{"compound": "L12 FePd3", "method": "revPBE", "D(EF) [states/eV per atom]": 0.652, "mean Fermi speed [10⁵ m/s]": 3.176, "spin polarization P close to the Fermi level [%]": -47.16, "largest atomic spin magnetic moment [Bohr magnetons]": 3.392, "expt.": "ordered moment = 2.73 μB (Cu3Au type, for Fe, 300 K, neutron diffraction and magnetization)"}
{"compound": "orthorhombic B1 C3 Mo6", "space_group": "#38", "method": "DFT (r2SCAN)", "V/N [Å3/atom]": 11.1}
{"compound": "orthorhombic ordered NiGe0.5Si0.5", "space_group": "#25", "system": "-1% uniaxial strain along [100]", "method": "PET-OMat-S (machine-learned potential)", "V/N [Å3/atom]": 12.4}
{"compound": "orthorhombic Mn2 O8 S1 Se1", "space_group": "#38", "system": "+2% biaxial strain in the (001) plane, other dimensions held", "method": "CHGNet 0.3.0 (machine-learned potential)", "strain energy per atom [meV/atom]": 3.400, "mean in-plane stress (negative in compression) [GPa]": 1.988}
{"compound": "InGaAlP3", "space_group": "P3m1", "system": "+3% shear strain between [0001] and [11-20]", "method": "DFT-PBE", "remark": "without LO-TO splitting", "highest phonon wavenumber at q = 0 (without LO–TO splitting) [cm^-1]": 421}
{"compound": "cubic Au1 Cr4 In1 S8", "space_group": "#216", "system": "no spin", "method": "DFT-PBEsol", "V/N [Å3/atom]": 16.9}
{"compound": "Ga4P3As", "space_group": "Pm", "method": "DFT-PBEsol", "polycrystalline transverse sound velocity [km s⁻¹]": 3.338, "elastic-constant Debye temperature TD [K]": 401.6}
{"compound": "sillimanite (Al2SiO5)", "method": "HSE06@PBE", "computed band gap [eV]": 6.98, "expt.": "band gap = 9.1 eV (single crystal, XPS valence edge plus core-level electron energy loss onset)"}
{"compound": "tetragonal O4 Ti1 W1", "space_group": "#115", "method": "DFT-PBEsol", "net spin moment [Bohr magnetons per atom]": 0.06}
{"compound": "rutile-type ZrO2", "method": "DFT-PBE", "V/N [Å3/atom]": 13.1, "expt.": "ZrO2 (P21/c): volume = 11.72 Å³/atom (diffraction)"}
{"compound": "trigonal Al1 Ga1 In1 Sb3", "space_group": "#156", "method": "DFT-PBEsol", "frequency of the lowest Γ-point optical mode (negative values denote imaginary frequencies) [cm^-1]": 33.88}
{"compound": "tetragonal Nb2 Ru3 Ta1", "space_group": "#123", "method": "DFT-PBE", "product of resistivity and electron mean free path along the c direction [10⁻¹⁶ Ω m²]": 8.274}